According to r²SCAN+rVV10, Co3TiS5 (Cm) has a density of 3.90 g/cm³, an energy above competing phases of 131 meV/atom, a cohesive energy of 4.65 eV/atom and a states at Fermi level of 0.05 per eV per atom.
At the r²SCAN+U level, trirutile NiTa₂O₆ shows a volume of 11.3 Å³/atom. Experimentally, it has a volume of 11.33 Å³/atom (diffraction).
At the r²SCAN+rVV10 level, NiScAlS₄ (Imma) shows a density of 3.28 g/cm³, an energy above competing phases of 42 meV/atom and a cohesive energy of 4.94 eV/atom.
According to r²SCAN+U, the (10-14) surface of FeGaO3 (P63/mmc) has a surface energy of 0.90 J/m2.
According to r²SCAN+U, NaYCoWO₆ (P2₁) has a gain of a spin spiral over the lowest collinear order of 0.0 meV per magnetic atom, a share of a twist's cost that competing couplings take away of 5 %, an angle from collinear of the spiral's nearest spins that turn of 0.00 ° and a twist of the spin spiral of 0 ° per nm.
At the AMSET (on r²SCAN's bands) level, In₁₂P₁₀S₃ (R3) (light: lamp, lifetime: 1, gap: G0W0, bands: semilocal) shows a mobility of electrons in the cell of 1062.1 cm²/(V s) and a mobility of holes in the cell of 82.6 cm²/(V s).
According to DFT (r2SCAN), CuScO (R3) has a volume of 13.2 Å³/atom.
According to DFT (r2SCAN), Fe₂Co₂B (Pmmn) has a density of 7.97 g/cm³, an energy above competing phases of 24 meV/atom, a cohesive energy of 5.21 eV/atom and a states at Fermi level of 0.36 per eV per atom.
At the DFT (r2SCAN) level, the (10-11) surface of TbPtIn (P-62m) shows a surface energy of 1.27 J/m2.
According to DFT (r2SCAN), WFeSi (F4̄3m) has a calculated band gap of 0.17 eV.
At the r²SCAN+U+rVV10 level, the (2 1 0) surface of CdMnGeO₄ (Pnma) shows a surface energy of 1.20 J/m2.
According to DFT (r2SCAN), Nb₅VS₈ (Pbam) has a volume of 17.6 Å³/atom.
According to DFT (r2SCAN), Zr4PtB6 (P-6m2) has a formation energy of -0.98 eV/atom.
At the DFT (r2SCAN) level, the (112) surface of CaLu2(NO3)8 (I-4) shows a surface energy of 0.13 J/m2.
At the hybrid DFT (HSE06) level, ReSiO₄ (C2/m) shows a calculated least direct gap of 2.03 eV and a density of 8.30 g/cm³.
At the r²SCAN+rVV10 level, Li₃MoO₅ (R3̄m) shows a formation energy of -2.10 eV/atom.
At the DFT (r2SCAN) level, Sc₂Mn₂CoGa (C2/m) shows a gain of a spin spiral over the lowest collinear order of 0.0 meV per magnetic atom, a twist of the spin spiral of 0 ° per nm, an angle from collinear of the spiral's nearest spins that turn of 0.00 ° and a share of a twist's cost that competing couplings take away of 50 %.
At the DFT (r2SCAN) level, YFe₅ (F4̄3m) shows a volume of 14.4 Å³/atom. Experimentally, YFe5 (P6/mmm) has a volume of 13.90 Å³/atom (diffraction).
At the r²SCAN+rVV10 level, Zn₃NiTe₅ (P3) shows a volume of 27.1 Å³/atom.
According to r²SCAN+U, Ba2Sr6Ti5Re3O24 (Cmm2) has a density of 6.65 g/cm³, an energy above competing phases of 23 meV/atom and a states at Fermi level of 0.05 per eV per atom.
According to derived from r²SCAN and from AFQMC on cohesion (with the RPA's size correction), 4H-SiC has a cohesive energy per volume by AFQMC of 0.627 eV/Å³.
According to DFT (r2SCAN), SmPd₃Al₉ (R32) has a density of 5.15 g/cm³, an energy above competing phases of -12 meV/atom and a states at Fermi level of 0.16 per eV per atom.
According to DFT (r2SCAN), Hf₂Ta₂B₂C₃ (P3̄m1) has a bulk modulus of 287 GPa.
At the hybrid DFT (HSE06) level, AuIrO₂ (R3̄m) shows a calculated band gap of 1.99 eV.